DFT results

Crystal & Space group & Case & Functional & Remark & Result & lab value \\
\hline
cubic Pb (elemental lead) & Fm-3m & - & PBEsol & - & volume 30.1 Å³/atom & volume 30.33 Å³/atom (diffraction) \\
WGeSn & C2/m & - & r2SCAN & - & density of states within about 0.2 eV of the Fermi level 0.266 states/eV per atom & - \\
graphite (carbon) & P63/mmc & substitutional P impurity (site 1 of 2), 1 out of 48 & AM05 & doubtful & net spin moment of the cell 0.256 μB; largest spin moment on one atom 0.029 μB & - \\
BiCuSeO & P4/nmm & (100) surface, 7.9 Å film & r2SCAN & doubtful: it includes the strain energy of another functional's geometry & surface energy 0.48 J/m2 & - \\
GeSi2 & C2/m & neutral Cu interstitial, 36-atom cell & RPBE & - & computed gap between filled and empty levels 0.000 eV & - \\
M'-yttrium orthotantalate & - & neutral Y antisite on the Ta site, 24-atom supercell & optB88-vdW & - & net spin moment of the cell 2 μB; largest spin moment on one atom 0.446 μB & - \\
monoclinic ordered Ga0.375Al0.625As & Cm & - & PET-OMat-S+D3(BJ) (machine-learned potential) & - & formation energy -0.36 eV/atom & - \\
CdI2-type platinum(IV) selenide & - & S-on-Se substitution, 1 out of 18 & PBE+D3(BJ) & - & lattice constant a 3.758 Å; lattice constant c 4.831 Å; mean distance from the doped site to its 3 nearest neighbours 2.422 Å; change in volume per atom -0.575 % & - \\
trigonal Al3As2Sb(11-20) surface & P3m1 & slab thickness = 6.3 Å & HSE06@PBE & - & computed band gap 0.75 eV & - \\
Au4CoCuSn2 & I4mm & - & PBEsol & - & spin polarisation near the Fermi level -45.48 %; largest spin moment on one atom 1.256 μB & - \\
NiTe2 (nickel ditelluride) & - & (10-10) film, ~10 Å thick & PBE & - & work function 4.68 eV & - \\
hexagonal Cs2Mg2Br3I3 & P-6m2 & neutral Mg vacancy defect, 30-atom supercell & PBEsol & - & mean outward shift of the defect site's first shell of neighbours 0.089 Å; largest shift of a host atom 0.470 Å & - \\
Ti (titanium) & - & (10-10) film, ≈13 Å thick, Ti → Nb substitution at the outermost Ti sites & r2SCAN & - & work function 3.76 eV & - \\
hexagonal LuAl3(0001) surface & P63/mmc & slab thickness = 6.9 Å & LDA & - & work function 3.98 eV & - \\
tetragonal ordered Rb0.5Na0.5H & P4/mmm & K-on-Rb substitution, 1 out of 8 & PBE0@PBE & - & computed widest gap near the Fermi level 3.723 eV; computed gap between filled and empty levels 3.723 eV & - \\
CoAgCu3 & Imm2 & - & SevenNet-l3i5 (machine-learned potential) & - & shear modulus (Hill average) 36.08 GPa; Young's modulus (Hill average) 98.93 GPa; Poisson's ratio (Hill average) 0.371; longitudinal speed of sound in a polycrystal 4.402 km/s; transverse speed of sound in a polycrystal 1.993 km/s; elastic Debye temperature 284.0 K & - \\
monoclinic ordered In0.25Al0.75As(010) surface & Cm & slab thickness = 10.2 Å & PBEsol+D3(BJ) & - & electron affinity 4.49 eV & - \\
trigonal InGaAlP3 & P3m1 & neutral Ga antisite on the In site (site 2 of 2), 36-atom cell, μ_i = μ_i(pure element) & PBE & - & formation energy -0.55 eV & - \\
ilmenite cadmium metatitanate & R-3 & N-on-O substitution, dopant: N, 16.7% & PBEsol & - & net spin moment of the cell 1 μB; largest spin moment on one atom 0.471 μB & - \\
monoclinic TiSiN2O & Cm & - & PBE & - & static dielectric constant 15.2 & - \\
orthorhombic Fe5CoNi2(010) surface & Cmm2 & slab thickness = 3.8 Å & PBEsol & - & mean distance to the nearest neighbour 2.361 Å; distance between the film's outermost nuclei 1.937 Å; shortest distance between two atoms 2.293 Å & - \\
monoclinic Cd5ZnSe3Te3 & Cm & - & Stillinger-Weber (force field) & - & shear modulus (Hill average) 25.27 GPa; Young's modulus (Hill average) 65.05 GPa; Poisson's ratio (Hill average) 0.287; longitudinal speed of sound in a polycrystal 3.821 km/s; transverse speed of sound in a polycrystal 2.088 km/s; elastic Debye temperature 223.7 K & - \\
TiSnS2Se2 & - & sheet & PBE & - & work function 5.88 eV & - \\
ScAlN2 & P3m1 & (11-20) surface, 8.3 Å film & PET-OMat-S (machine-learned potential) & - & surface energy 1.37 J/m2 & - \\